Calculated properties

Calculations on intermetallic Sc5Al4 [#12] with r2SCAN yield a mean atomic volume of 21.6 Å3/atom.
Calculations on NiOCl [Pmmn] with r2SCAN+U+rVV10 yield a mean atomic volume of 14.7 Å3/atom.
Calculations on TaCoIr [C2/m] with r2SCAN yield a mean atomic volume of 14.6 Å3/atom.
With r2SCAN, we obtain for the palladium copper antimonide Pd6Cu5Sb [#65] a mean atomic volume of 13.9 Å3/atom.
With r2SCAN, we obtain for intermetallic Ba3Mg2Ag4 [#12] a mean atomic volume of 30.8 Å3/atom.
Calculations on Ti5NbN6 [C2/m] with r2SCAN yield a mean atomic volume of 9.7 Å3/atom.
Calculations on BaPdIn3 [I4mm] with r2SCAN yield a mean atomic volume of 27.2 Å3/atom.
Calculations on SrAu7In2Si2 [C2/m] with r2SCAN yield a mean atomic volume of 21.6 Å3/atom.
With r2SCAN, we obtain for Zr2Ni2Al [P4/mbm] a mean atomic volume of 16.2 Å3/atom.
Calculations on the copper platinum oxide Cu2Pt3O8 [#2] with r2SCAN yield a mean atomic volume of 11.5 Å3/atom.
With r2SCAN, we obtain for the strontium protactinium plutonium oxide SrPa2PuO8 [#119] a mean atomic volume of 13.4 Å3/atom.
With r2SCAN, we obtain for Mn2GaC [R3m] a mean atomic volume of 11.3 Å3/atom.
With r2SCAN, we obtain for La2Y3In4 [P21/c] a mean atomic volume of 30.7 Å3/atom.
With r2SCAN+rVV10, we obtain for C17H11FN4O3S2 [#2] a mean atomic volume of 10.8 Å3/atom.
Calculations on PuZn3P3 [Cmcm] with r2SCAN yield a mean atomic volume of 19.5 Å3/atom.
Calculations on the lithium thallium lead iodide LiTlPbI4 [#11] with r2SCAN+rVV10 yield a mean atomic volume of 37.4 Å3/atom.
With r2SCAN+rVV10, we obtain for the calcium silver bismuth telluride CaAgBiTe3 [#11] a mean atomic volume of 30.7 Å3/atom.
With r2SCAN, we obtain for intermetallic Fe3Ir4Al8 [#221] a mean atomic volume of 13.4 Å3/atom.
With r2SCAN, we obtain for intermetallic IrPdZnSn [#119] a mean atomic volume of 15.6 Å3/atom.
With r2SCAN+U, we obtain for LiPuBr3 [P21/m] a mean atomic volume of 32.5 Å3/atom.
With r2SCAN, we obtain for intermetallic YTi2Al20 [#227] a mean atomic volume of 16.8 Å3/atom.
Calculations on intermetallic ZrFe6Ga6 [#71] with r2SCAN yield a mean atomic volume of 13.9 Å3/atom.
Calculations on the copper manganese gallium sulfide Cu2MnGaS4 [#121] with r2SCAN yield a mean atomic volume of 18.9 Å3/atom.
With r2SCAN, we obtain for Sc8C3O4N [#166] a mean atomic volume of 11.7 Å3/atom.
With r2SCAN+rVV10, we obtain for K5H3Br2 [#12] a mean atomic volume of 27.5 Å3/atom.
Calculations on Sc8As3PS4 [#166] with r2SCAN yield a mean atomic volume of 18.9 Å3/atom.
With r2SCAN, we obtain for Na2Mn(NH2)4 [#14] a mean atomic volume of 9.3 Å3/atom.
With r2SCAN+rVV10, we obtain for the cesium potassium gold antimonide Cs3KAu2Sb2 [#6] a mean atomic volume of 39.0 Å3/atom.
With r2SCAN, we obtain for intermetallic Ta2V3Mn [#194] a mean atomic volume of 14.4 Å3/atom.
With r2SCAN+rVV10, we obtain for C16H10N4 [#2] a mean atomic volume of 9.2 Å3/atom. Experiment gives C16H10N4 (P-1) a volume of 9.86 Å³/atom (298 K, diffraction).
Calculations on Hf2Ti4C3P3 [#15] with r2SCAN yield a mean atomic volume of 13.5 Å3/atom.
With r2SCAN, we obtain for intermetallic La4Pd3Pt [#25] a mean atomic volume of 25.5 Å3/atom.